We ran HSE06@PBE on MgZn2O3 in Cm (+1% biaxial strain in the (010) plane) and found that its calculated lowest direct bandgap is 3.074 eV. Experimentally, MgZn2O3 (alloy, P63mc) has a band gap of 3.99 eV (film, optical transmission). When ordered Zn2Sb0.5As0.5 in P4mm is calculated with PET-MAD-S 1.6 (machine-learned potential), the ΔEf is 0.1 eV atom⁻¹.